First-principles data

r²SCAN predicts that BaRuTeO6 in P312 (remark: the magnetic order is undecided) has a net magnetic moment μ of 0.00 μB/atom.
r2SCAN+rVV10 gives the (0001) surface of Ge3As2Se6 in R-3m (remark: the crystal distorts in a learned potential) an electron affinity at the semilocal level of 4.44 eV and a depth of the valence band maximum below the vacuum level in semilocal DFT of 4.84 eV.
r²SCAN gives Hf5Si4 in P4_12_12 an energy of hydrogen adsorption with the regularized-restored SCAN (r²SCAN) functional of -1.37 eV.
r2SCAN+U predicts that scheelite-type BaMoO4 has a r2SCAN+U full-QHA orientation-averaged linear expansion coefficient α_L(300 K) of 12.5 10⁻⁶/K and a r²SCAN+U fraction of the positive part of CTE(300 K) compensated by modes with γ_i < 0 of 2 %. As measured, it has a linear thermal expansion coefficient of 8.53 10⁻⁶/K (powder, 298 to 1273 K, high-temperature X-ray diffraction).
r²SCAN gives pyrochlore Sc2Ge2O7 a density ρ of 5.20 g cm⁻³, an energy above the convex hull of competing phases of -8 meV atom⁻¹ and an E_coh per atom of 6.02 eV/atom.
r²SCAN gives Hf4TaRu5 in P4/mmm a net magnetic moment μ of 0.00 μB/atom.
DD-r2SCANH with spin-orbit coupling predicts that Sr3Al2P4 in C2/c has a DD-r²SCANH direct–fundamental gap difference E_g,dir − E_g of 0.00 eV.
r²SCAN predicts that CeAuAl3 in I4mm has a heat of formation of -0.68 eV/atom.
r²SCAN gives ZrCuSiAs-type LaZnAsO(102) surface a surface energy σ of 0.67 J/m².
r2SCAN+rVV10 gives B1 NbC (no spin) a density ρ of 7.77 g cm⁻³, an E_coh per atom of 7.89 eV/atom and a total DOS at the Fermi energy of 0.348 per eV per atom. Experiment gives NbC (B1 (rock salt), Fm-3m) a density of 7.78 g/cm³. Experiment gives NbC (NaCl type, Fm-3m) a cohesive energy of 8.16 eV per atom.
HSE gives CdAl4As4S in R3m a heat of formation of -0.66 eV/atom.
r²SCAN predicts that Ho2Ir2Zn in Immm has a density ρ of 13.27 g cm⁻³, an energy above the convex hull of competing phases of -37 meV atom⁻¹ and a total DOS at the Fermi energy of 0.44 per eV per atom.